Calculations on La$_{2}$TiRuO$_{6}$ in No. 123 with RPBE (remark: doubtful: it includes the strain energy of another functional's geometry) yield an E$_{form}$ of -2.58 eV/atom.
Calculations on YCd3Si2 in P6/mmm with PET-OMat-S (machine-learned potential) (remark: without LO-TO splitting) yield a highest phonon wavenumber at q = 0 (without LO–TO splitting) of 263 cm⁻¹.
Calculations on PbSi$_{2}$N$_{4}$ in No. 122 with GFN1-xTB (tight binding) yield a polycrystalline shear modulus in the Voigt-Reuss-Hill approximation of 64.63 GPa, a polycrystalline Young's modulus (Hill) of 167.2 GPa, an elastic constant C$_{11}$ of 201.0 GPa, an elastic constant C$_{12}$ of 101.0 GPa and an elastic constant C$_{13}$ of 104.2 GPa.
Calculations on Ta5NbSb2 in P-4m2 (+1% biaxial strain in the (001) plane) with r²SCAN yield a lattice parameter a of 5.333 angstrom, a c of 5.238 angstrom, a D$_{calc}$ of 13.83 g/cm³, a mean NN distance of 2.718 angstrom, a minimum first-shell distance around Sb of 2.940 angstrom and a longest Sb–neighbour distance in the first coordination sphere of 2.979 angstrom.
Calculations on Cu$_{2}$AsCl in No. 187 (6 GPa) with PBE+D3(BJ) yield a volume change of -10.32 %.
With LDA, we obtain for SnSiGe$_{2}$ in No. 156 (remark: doubtful: it includes the strain energy of another functional's geometry) an E$_{form}$ of 0.08 eV/atom.
Calculations on a sheet of SnGeSe2 with GGA-PBE (remark: doubtful) yield an ionization potential of 4.46 eV.
Calculations on SnGeSi$_{2}$O$_{8}$ in No. 143 (+2.4% (0001) biaxial strain, out-of-plane dimension fixed) with GLLB-SC yield a calculated band gap of 6.63 eV.
Calculations on In$_{4}$SbP$_{3}$ in No. 215 (ε$_{biax}$ = +1.5% in the (001) plane) with GGA-PBEsol yield an E$_{strain}$ of 2.859 meV/atom and an average in-plane stress (tensile positive) of 1.114 GPa.
Calculations on WVS3Se in P3m1 with PBE+D3(BJ) yield a magnetic moment of 0.13 μB/atom.
Calculations on a 2D form of HfSSe with GGA-PBEsol yield a calculated smallest direct gap of 1.526 eV.
Calculations on MgMo$_{4}$Al in No. 12 with r²SCAN yield a V/N of 16.1 Å³/atom.
Calculations on La$_{2}$PdCuSi$_{4}$ in No. 38 with GGA-PBEsol yield a V/N of 18.8 Å³/atom.
With PET-OMAD-S (machine-learned potential), we obtain for Cd$_{2}$HgS$_{2}$Se in No. 156 a V/N of 26.0 Å³/atom.
With GGA-PBE, we obtain for Ta$_{2}$NbGe$_{6}$ in No. 21 an E$_{form}$ of -0.28 eV/atom.
With GLLB-SC, we obtain for a 2D form of Sb$_{2}$Te$_{3}$ (antimony tritelluride) (+1.6% uniaxial strain along the shortest lattice vector, other dimensions fixed) a calculated smallest direct gap of 1.314 eV.
Measurements on CdTe (F-43m) find a bulk modulus of 42.1 GPa. Calculations on wurtzite CdTe in P63mc (started as wurtzite) with MACE-MPA-0 (machine-learned potential) yield a bulk modulus B of 33 GPa.
Experimentally, GaSb (zincblende, F-43m) has a density of 5.62 g/cm³. With r²SCAN, we obtain for GaSb (gallium antimonide) in No. 119 a lattice parameter a of 5.465 angstrom, a c of 3.135 angstrom, a D$_{calc}$ of 6.792 g/cm³ and a mean NN distance of 2.843 angstrom.
Calculations on Hf3ZrSe8 in C2/m (-1% biaxial strain in the (100) plane) with PET-OMat-S+D3(BJ) (machine-learned potential) yield an E$_{strain}$ of 2.188 meV/atom and an average in-plane stress (tensile positive) of -1.437 GPa.
Experimentally, SiO2 (phase not stated) has a band gap of 9.0 eV (indirect). With B3LYP, we obtain for alpha-cristobalite SiO2 in P41212 a calculated band gap of 7.53 eV.
In the lab, SrTiO3 (I4/mcm) shows a band gap of 3.26 eV (perovskite, single crystal, 3 K, optical absorption). Calculations on antiferrodistortive strontium titanium oxide with LDA yield a calculated smallest direct gap of 1.919 eV.
In experiments on BPS4 (alloy, Ibam), the band gap is 3.3 eV (UV-vis-NIR spectroscopy). With HSE06@PBE, we obtain for BPS$_{4}$ (boron thiophosphate) in No. 23 a calculated smallest direct gap of 3.318 eV.
When AlN (P63mc) is measured, the volume is 10.43 Å³/atom (diffraction). Calculations on AlN in F-43m with revPBE+D3(BJ) yield a V/N of 10.2 Å³/atom.
Measurements on BiFeO3 (R3c) find a density of 8.31 g/cm³ (polycrystal, pycnometer). Measurements on BiFeO3 (rhombohedrally distorted perovskite, R3c) find a = 5.58, c = 13.867 Å (bulk, hexagonal axes). With GGA-PBEsol, we obtain for BiFeO$_{3}$ (BFO) in No. 161 (FM state) a lattice parameter a of 5.471 angstrom, a c of 13.40 angstrom, a D$_{calc}$ of 8.975 g/cm³ and a mean NN distance of 2.035 angstrom.
Calculations on NaLaSn2O6 in Fm-3m with MACE-MPA-0+D3(BJ) (machine-learned potential) yield an E$_{form}$ of -2.27 eV/atom.
With GGA-PBEsol, we obtain for L12 Pt$_{3}$Pb a bulk modulus B of 206 GPa.
Calculations on PbSi$_{2}$ in No. 119 with GGA-PBE (remark: doubtful) yield a mean density of states in a window of roughly ±0.2 eV centred on E$_{F}$ of 0.069 states/eV per atom.
With HSE06+D3(BJ), we obtain for MgCuF$_{3}$ in No. 10 a calculated smallest direct gap of 4.350 eV.
Calculations on Pt$_{2}$ZnSn in No. 216 (8 GPa) with GGA-PBE yield a mean density of states in a window of roughly ±0.2 eV centred on E$_{F}$ of 0.457 states/eV per atom and an average Fermi velocity of 7.399 10⁵ m/s.
Calculations on zinc-blende magnesium telluride with AM05 yield a direction-averaged hole mass m$_{h}$ (harmonic mean) of 0.419 m₀.
With vdW-DF-cx, we obtain for TaWB$_{2}$ in No. 166 (remark: doubtful: it includes the strain energy of another functional's geometry) an E$_{form}$ of -0.50 eV/atom.
With r²SCAN, we obtain for La5Os3FeO16 in P-1 a magnetic moment of 0.05 μB/atom.